DFT results

DFT (PBEsol) predicts that tetragonal MgTaRu2 (P4/mmm) has an average volume per atom of 15 Å³/atom.
DFT-LDA predicts that monoclinic AsPTe3 (Cm) has an average volume per atom of 27 Å³/atom.
In experiments on BaGeF6 (R-3m), the volume is 13.63 Å³/atom (diffraction). HSEsol+SOC predicts that BaGeF6 (R-3) has an average volume per atom of 16 Å³/atom.
DFT-LDA predicts that cubic ordered Mg0.75Cd0.25S (P-43m) (-2.25% axial strain in the [001] direction) has an average volume per atom of 23 Å³/atom.
rVV10 gives W2O2I7Br (P1) an average volume per atom of 31 Å³/atom.
In the lab, unstrained GaAs (F-43m) shows a volume of 22.59 Å³/atom (diffraction). TPSSh predicts that wurtzite gallium(III) arsenide (P63mc) (biaxially strained by +3% in the (11-20) plane) has an average volume per atom of 24 Å³/atom.
HSE06 hybrid DFT predicts that monoclinic Ag2HgGeSe3Te (Cm) has an average volume per atom of 28 Å³/atom.
r2SCAN meta-GGA predicts that orthorhombic PdNi2AgSn2 (Cmmm) has an average volume per atom of 18 Å³/atom.